Crystal  Space group  Case  Theory  Remark  Result  expt.
Ga3Al2N2As3  R3m, #160  (11-20) facet, 3.7 Å film  PBEsol  -  avg. NN distance r_NN 2.113 Å; film thickness measured between the outermost atomic centers 2.857 Å; min. internuclear distance 1.807 Å  -
Y2PtAl  P4/mmm, #123  -  r²SCAN+SOC  -  mean density of states in a window of roughly ±0.4 eV centred on E_F 0.427 states/eV per atom  -
Pt3Cu4  C2/m, #12  (100) facet, 10.4 Å film  r²SCAN  -  WF 4.81 eV  -
CaSc4Pd5  P4/mmm, #123  -  PET-MAD-S 1.6 (machine-learned potential)  -  cell volume per atom 18.7 Å³/atom  -
BaH2TeO2F4  Pmn2_1, #31  (100) facet, 12.3 Å film  PBEsol+D3(BJ)  -  calculated lowest direct bandgap 4.878 eV  bulk BaH2TeO2F4 (Pmn21): optical gap = 5.9 eV
AgNCO  P21/m  Sb substituting for O, 1 in 8  HSE06+D3(BJ)  -  calculated maximum gap around the Fermi energy 1.616 eV; calculated electronic gap between occupied and empty levels 0.944 eV; total magnetization of the cell 1 μ_B  -
ScAg2In  Fm-3m  Cu substituting for Ag, 1 in 16  HSE06  -  mean density of states in a window of roughly ±0.4 eV centred on E_F 0.310 states/eV per atom  -
YAu2In  P6_3/mmc, #194  (10-10) facet, 12.2 Å film  PBEsol  -  WF 3.74 eV  -
Ga4SeS3  C2/m, #12  -  HSE06+D3(BJ)  -  calculated maximum gap around the Fermi energy 2.317 eV; calculated electronic gap between occupied and empty levels 2.317 eV  -
DyNi2Si2  I4/mmm  -  MVS  -  mean density of states in a window of roughly ±0.2 eV centred on E_F 0.690 states/eV per atom; spin polarisation near the Fermi level -21.62 %; max. atomic spin moment m_s 5.068 μ_B  -
roquesite (CuInS2)  -  substitutional B impurity at the In site (B_In), 1 in 8  r²SCAN+D3(BJ)-ATM  -  calculated maximum gap around the Fermi energy 0.690 eV; calculated electronic gap between occupied and empty levels 0.690 eV  undoped CuInS2 (chalcopyrite, I-42d): band gap = 1.55 eV (direct)
SrYSb  I4/mmm, #139  -  PET-MAD-S 1.6 (machine-learned potential)  -  elastic stiffness coefficient c44 25.25 GPa; VRH Poisson's ratio 0.237  -
In4GaP3Sb2  I-4m2, #119  neutral vacancy on the Sb sublattice (V_Sb), 30-atom cell  HSE06  -  calculated maximum gap around the Fermi energy 0.742 eV; calculated electronic gap between occupied and empty levels 0.000 eV  -
Co4Pt  I4/m, #87  (110) facet, 4.0 Å film  HSE06  -  mean density of states in a window of roughly ±0.2 eV centred on E_F 0.257 states/eV per atom; spin polarisation near the Fermi level -20.32 %; max. atomic spin moment m_s 2.154 μ_B  -
K2TlFeO4  I-4, #82  substitutional Ti impurity at the Fe site (Ti_Fe), 1 in 4  r²SCAN  not the ground state; doubtful: the moment doesn't fit the electron count, so bands are partly filled on this k-mesh  total magnetization of the cell 14.41 μ_B; max. atomic spin moment m_s 3.915 μ_B  -
MoNi5  P-62m  (10-10) surface, 3.8 Å film  PET-OMat-S (machine-learned potential)  -  surface energy σ 2.48 J/m²  -
La2Pt4AgGa3  P-4m2  -  HSE06  -  mean density of states in a window of roughly ±0.4 eV centred on E_F 0.399 states/eV per atom  -
In2TeSe  P-6m2  Zn substituting for In (next to 1 In and 3 Te), 1 in 16  PET-OMat-S (machine-learned potential)  doubtful: it includes the strain energy of another functional's geometry  substitutional energy 0.41 eV  -
AgCuAlInTe4  I-4  -  r²SCAN  -  compression modulus 49 GPa  -
CaYPt4Sn2  P-6m2, #187  (11-20) facet, 11.3 Å film  PBEsol  -  surface energy σ 1.24 J/m²  -
V4W3Mn  P4/mmm, #123  (110) facet, 4.2 Å film  HSE06  -  WF 4.78 eV  -
TiRhCoZn  F-43m, #216  (110) facet, 4.2 Å film  r²SCAN  -  WF 4.52 eV  -
In5N2AsSb2  Cm, #8  -  PET-MAD-S 1.6 (machine-learned potential)  -  G_Hill 27.57 GPa; VRH-averaged elastic modulus E 72.69 GPa; VRH Poisson's ratio 0.318; aggregate compressional wave velocity V_P 4.061 km/s; transverse wave speed c_T in a polycrystalline solid 2.096 km/s; θ_D from elastic constants 241.0 K  -
Au2AgZn  R-3m, #166  (11-20) facet, 5.8 Å film  r²SCAN  -  WF 4.47 eV  -